DFT results

As measured, CuWO4 (P-1) has a formation enthalpy of -1105 kJ/mol, or -1.9088 eV/atom (298 K). r2SCAN+rVV10 predicts that triclinic copper(II) tungstate in P-1 has a formation energy per atom of -1.8 eV/atom.
When LuC2 (I4/mmm) is measured, the formation enthalpy is -117 kJ/mol (298 K). GGA-PBE predicts that CaC2-type LuC2 in I4/mmm has a formation energy per atom of -0.1 eV/atom.
BEEF-vdW, with its ensemble's spread predicts that MnPt in P4/mmm has a formation energy per atom of -0.6 eV/atom.
In experiments on NiCO3 (R-3c), the formation enthalpy is -713.5 kJ/mol (powder, 298.15 K, thermodynamic analysis of solubility measurements). rVV10 predicts that nickel(II) carbonate in R-3c has a formation energy per atom of -1.3 eV/atom.
When CoCr2O4 (Fd-3m) is measured, the formation enthalpy is -1438 kJ/mol, or -2.1296 eV/atom (298 K). revPBE predicts that spinel CoCr2O4 in Fd-3m has a formation energy per atom of -1.5 eV/atom.
r2SCAN+rVV10 gives nickel thiophosphate in C2/m a formation energy per atom of -0.4 eV/atom.
HSE06+D3 predicts that iron(II) orthogermanate in Fd-3m (remark: D3 may have made this false) has a formation energy per atom of -1.7 eV/atom.
optB88-vdW gives Heusler Ni2VSn a formation energy per atom of -0.1 eV/atom.
In experiments on Sc5Pb3 (P63/mcm), the formation enthalpy is -490.4 kJ/mol (high-temperature direct synthesis calorimetry). AM05 predicts that Sc5Pb3 in P63/mcm has a formation energy per atom of -0.5 eV/atom.
r²SCAN predicts that CoGa2O4 in Imma has a formation energy per atom of -1.8 eV/atom.
r2SCAN+D3 predicts that CaTe2O5 in P21/c has a formation energy per atom of -1.8 eV/atom.
LDA predicts that double perovskite strontium yttrium tantalate has a formation energy per atom of -3.5 eV/atom.
r²SCAN predicts that olivine-type Cd2GeO4 in Pnma has a formation energy per atom of -1.6 eV/atom.
MS2 predicts that Ta5Ge3 in I4/mcm has a formation energy per atom of -0.4 eV/atom.
MS2 gives orthorhombic beryllium silicon nitride in Pna21 a formation energy per atom of -1.3 eV/atom.
Measurements on PdGa (P213) find a formation enthalpy of -143 kJ/mol (give or take 0.024, by high-temperature direct synthesis calorimetry). GGA-PBE predicts that PdGa in P213 has a formation energy per atom of -0.6 eV/atom.